DFT results

* VSi [Amm2]: PBEsol (remark: doubtful: it includes the strain energy of another functional's geometry) ΔE relative to Cmmm -30.89 meV per atom
* TaNb2AsO10 [Pm]: r2SCAN harmonic average of the effective mass of holes over crystal directions 1.718 m₀
* B3N2P [Imm2]: SevenNet-0 (machine-learned potential) (remark: doubtful: it relaxed to a cell whose proportions differ from the given one's by over 8%) volume 7.5 Å3/atom
* In3Pb2Se2 [R-3m, #166]: r2SCAN volume 27.9 Å3/atom
* GeSi2 [P3m1], -3% uniaxial strain along [0001], other dimensions held: PBEsol E_strained − E_unstrained 11.01 meV per atom, uniaxial stress (tension positive) -5.664 GPa
* Mo2SeS3, sheet, +0.8% uniaxial strain along a shortest lattice vector: GFN1-xTB (tight binding) harmonic average of the effective mass of holes over crystal directions 1.320 m₀, E_strained − E_unstrained 0.482 meV per atom, uniaxial stress (tension positive) 0.607 N/m
* cubic BaTiO3 [Pm-3m, #221], -3% (110) biaxial strain: GW (G₀W₀@PBE) calculated smallest direct gap 2.977 eV; vs observed: unstrained BaTiO3 (Pm-3m): band gap = 3.41 eV (thermal gap from high-temperature equilibrium conductivity (above 600 C), conductivity minimum vs PO2)
* ZnTiCO [R3m, #160], +0.5% (10-10) biaxial strain: PBE lattice parameter along the a axis 3.410 Å, unit-cell parameter c 15.31 Å, density ρ 4.542 g cm⁻³, average nearest-neighbor distance 1.927 Å, shortest O–neighbor distance in the first coordination shell 2.021 Å, distance from oxygen to the furthest atom in its first coordination sphere 2.026 Å
* InS, 2D sheet, uniaxial Δa/a0 = +2.4%, with a the shortest lattice vector: CHGNet 0.3.0 (machine-learned potential) E_strained − E_unstrained 1.291 meV per atom, uniaxial stress (tension positive) 0.494 N/m
* Hf3Zr5Si8 [Pm]: PBE average distance from the Zr site to its 7 nearest neighbors 2.783 Å
* Sc2AgGeN4 [P-6m2]: SevenNet-0 (machine-learned potential) (remark: without LO-TO splitting) highest phonon wavenumber at q = 0 (without LO–TO splitting) 582 1/cm
* Ir2Al9 [P21/c, #14], -2.4% uniaxial deformation along [001]: PET-OMat-S (machine-learned potential) volume 16.2 Å3/atom; vs observed: unstrained Ir2Al9 (P21/c): volume = 16.23 Å³/atom (diffraction)